Sc2Fe (I4/mmm, No. 139) by DFT-r2SCAN (remark: the magnetic order is undecided) => total magnetic moment per atom 0.00 μB per atom
Ag3AsSe4 (Pmn21, No. 31) by DFT-r2SCAN => total magnetic moment per atom 0.00 μB per atom
Sc2TeS2 (Immm, No. 71) by r2SCAN+rVV10 => V/N 24.8 Å³/atom
Li6CrH8 (Fm-3m) by DFT-r2SCAN => formation energy per atom -0.36 eV per atom
Cd2Ge2As3P (C2) by G0W0 with spin-orbit coupling => calculated E_gap 0.64 eV
Rb2CoPd2S4 (C2/m, No. 12) by DFT-HSE06 => formation energy per atom -0.88 eV per atom
Ti2CrRh (P4/mmm), (212) surface by DFT-r2SCAN => WF 3.85 eV
CaGa3 (Pm-3m, No. 221) by DFT-r2SCAN => shear elastic modulus 40 GPa, Young's modulus E 94 GPa
InGaAlSb3(100) surface (Imm2, No. 44) by r2SCAN+rVV10 => surface energy per unit area 0.65 J m⁻²
Ti4NiBi2(110) surface (I4/mcm, No. 140) by DFT-r2SCAN => surface energy per unit area 0.74 J m⁻²
Sr2TeF2(103) surface (I4/mmm, No. 139) by DFT-r2SCAN => surface energy per unit area 0.49 J m⁻²
Cr23C6 (Fm-3m, No. 225) by DFT-PBEsol => V/N 9.8 Å³/atom; vs lab value: volume = 10.41 Å³/atom (diffraction)